At the r2SCAN meta-GGA level, trigonal Mn<sub>3</sub>LiS<sub>4</sub>F<sub>2</sub> [P-3m1, No. 164] (uniaxial strain ε = +1% along [11-20]) shows a net magnetic moment of 1.20 μB/atom.
At the DFT (PBEsol) level, L12 Pd<sub>3</sub>Fe [Pm-3m, No. 221] (+4.5% biaxial strain parallel to (110)) shows a net magnetic moment of 1.07 μB/atom. Experiment gives unstrained Pd3Fe (Cu3Au type, Pm-3m) a saturation moment per atom of 1.06 μB (300 K).
According to r2SCAN meta-GGA, tetragonal Au<sub>8</sub>Mo [I4/mmm, No. 139] has a net magnetic moment of 0.41 μB/atom.
At the r2SCAN+rVV10 level, tetragonal FeCu<sub>2</sub>I<sub>4</sub> [I-42m, No. 121] shows a net magnetic moment of 0.00 μB/atom.
At the r2SCAN+D3(BJ) level, CrSiTe3 [R-3] (+0.8% uniaxial strain along [1-100]) shows a net magnetic moment of 0.60 μB/atom. As measured, unstrained CrSiTe3 (R-3) has a saturation moment per atom of 0.572 μB (single crystal, 2 K, SQUID magnetometry).
At the GAM level, orthorhombic AlCo<sub>5</sub> [Amm2, No. 38] shows a net magnetic moment of 1.40 μB/atom.
According to TM, FeTaF6 [Fm-3m] (+1% uniaxial strain along [001]) has a net magnetic moment of 0.38 μB/atom.
At the r2SCAN+rVV10 level, CoBi2O6 [P-31m] (+2.4% uniaxial strain along [0001]) shows a net magnetic moment of 0.34 μB/atom.
According to DFT (PBEsol), D022 VPd3 [I4/mmm] (+2% biaxial strain in the (001) plane) has a net magnetic moment of 0.09 μB/atom.
According to vdW-DF-C09, tetragonal HgNi<sub>2</sub>FeN [P4/mmm, No. 123] has a net magnetic moment of 0.45 μB/atom.
At the rVV10 level, monoclinic VF<sub>2</sub>Cl<sub>2</sub> [P2/c, No. 13] (at 6 GPa) shows a net magnetic moment of 0.20 μB/atom.
According to OFR2, rhombohedral VSc<sub>3</sub>O<sub>6</sub> [R3, No. 146] has a net magnetic moment of 0.20 μB/atom.
At the r2SCAN meta-GGA level, tetragonal GaCu<sub>3</sub>Ti<sub>2</sub> [P4/mmm, No. 123] shows a net magnetic moment of 0.25 μB/atom.
According to mBJ, cubic AlCoMn<sub>2</sub> [F-43m, No. 216] (uniaxial strain ε = -0.5% along [001]) has a net magnetic moment of 1.97 μB/atom. Measurements on unstrained AlCoMn2 (F-43m) find a saturation moment per atom of 0.5 μB (polycrystal, 5 K, SQUID magnetometry).
At the r2SCAN meta-GGA level, tetragonal HgZn<sub>3</sub>Ti<sub>4</sub> [I4/mmm, No. 139] shows a net magnetic moment of 0.46 μB/atom.
According to r2SCAN meta-GGA, hexagonal Cd<sub>2</sub>Ti [P6/mmm, No. 191] has a net magnetic moment of 0.46 μB/atom.